[r2SCAN] orthorhombic ordered ScHf0.5Zr0.5Ti2Sb2 (space group No. 38): mean atomic volume = 20.6 Å³/atom
[vdW-DF-C09] BaMgIn3 (space group I-4m2), +1% biaxial strain in the (001) plane: mean atomic volume = 29.2 Å³/atom
[LDA] NaLaSe2 (space group R-3m): mean atomic volume = 26.6 Å³/atom
[PET-MAD-S 1.6 (machine-learned potential)] orthorhombic AlInSrTe2Se2 (space group No. 30): mean atomic volume = 32.3 Å³/atom
[PBEsol] Zn2SSe (space group P3m1), +0.5% biaxial strain in the (0001) plane: mean atomic volume = 20.9 Å³/atom
[PBEsol] tetragonal HgPb6Se7 (space group No. 139): mean atomic volume = 27.7 Å³/atom
[HSE06] tetragonal ordered Cd0.25Hg0.75TlCl (space group No. 121): mean atomic volume = 31.8 Å³/atom
[PBEsol] tetragonal Cd4GeS5 (space group No. 139): mean atomic volume = 19.5 Å³/atom
[r2SCAN] orthorhombic ordered Hf0.5Zr0.5O2 (space group No. 65): mean atomic volume = 12.6 Å³/atom
[rSCAN] cubic GaW3 (space group No. 223): mean atomic volume = 15.1 Å³/atom
[PBEsol] rhombohedral ordered Cd0.8Zn0.2S (space group No. 160): mean atomic volume = 23.6 Å³/atom
[optB88-vdW] tetragonal MnIrCaSi2 (space group No. 119): mean atomic volume = 16.6 Å³/atom
[mBEEF] tetragonal MgAs2 (space group No. 98), under an applied pressure of 3 GPa: mean atomic volume = 22.6 Å³/atom
[r2SCAN] cubic ordered Mg0.75Zn0.25Se (space group No. 215): mean atomic volume = 25.3 Å³/atom
[PET-OMAD-S (machine-learned potential)] monoclinic Hg2SnTl2Te4 (space group No. 12): mean atomic volume = 31.3 Å³/atom
[EAM (force field)] Pt4PdAu (space group P2/m): mean atomic volume = 15.3 Å³/atom
[vdW-DF-C09] monoclinic Y2Si3N6 (space group No. 12): mean atomic volume = 12.5 Å³/atom
[PET-MAD-S 1.6 (machine-learned potential)] monoclinic Cu2Ba2STeSe (space group No. 8), (001) plane strained biaxially by +1%: mean atomic volume = 26.3 Å³/atom
[PBEsol] MgZnTe2 (space group R3m), -0.75% biaxial strain in the (0001) plane: mean atomic volume = 30.2 Å³/atom
[PET-OMat-S (machine-learned potential)] B1 VC: mean atomic volume = 9.0 Å³/atom; vs expt.: volume 9.14 Å³/atom (diffraction)
[r2SCAN] cubic ordered MgTe0.25Se0.75 (space group No. 221): mean atomic volume = 22.0 Å³/atom
[PBEsol] Zr3VC2N2 (space group P-6m2): mean atomic volume = 11.2 Å³/atom
[r²SCAN+SOC] Ta3W3N4 (space group P4mm): mean atomic volume = 11.6 Å³/atom
[PBEsol] BaRaCaTeO6 (space group F-43m): mean atomic volume = 15.0 Å³/atom